Calculated properties

formula; symmetry; system; functional; V/N [A^3/atom]; measured
CuSbCl2I2; P3m1; at 3 GPa; PBE+D3+U; 26; -
PbGeSe2; P4mm; -; rVV10; 28; -
Ga3Ag3Ca2; Pm; +1.5% biaxial strain parallel to (010); PBE; 22; -
LiNbO3; Amm2; -; PW91; 13; LiNbO3 (R3c): volume = 10.62 Å³/atom (300 K, diffraction)
cubic perovskite potassium tantalum oxide; -; -; PBEsol; 13; volume = 12.69 Å³/atom (298 K, diffraction)
WFe4TeO12; Cmmm; -; PBEsol; 10; -
chromium trifluoride; R-3c; -; SevenNet-l3i5 (machine-learned potential); 13; -
AgAu4Fe5; Imma; -; PBE; 15; -
TiPbN2; R-3m; -; PET-OMat-S (machine-learned potential); 13; -
Y4Sb2S3; P-43m; -; PBE; 34; -
AlRu2Nb; P4/mmm; -; SevenNet-l3i5 (machine-learned potential); 15; AlRu2Nb (Fm-3m): volume = 14.43 Å³/atom (diffraction)
ordered Mg0.5Zn0.5O; R-3m; -; PET-MAD-S 1.6 (machine-learned potential); 10; -
beta-tin(II) selenide; -; -2% biaxial strain parallel to (010); LDA; 25; unstrained SnSe (Fm-3m): volume = 27.27 Å³/atom (diffraction)
magnesium telluride; F-43m; -; PBEsol; 33; MgTe (P63mc): volume = 33.00 Å³/atom (diffraction)
Hf3SiO8; P2/m; at 10 GPa; PET-MAD-S 1.6 (machine-learned potential); 11; -
ordered Sr0.5Ca0.5F2; R-3m; +3% biaxial strain parallel to (0001); PET-OMAD-S (machine-learned potential); 15; -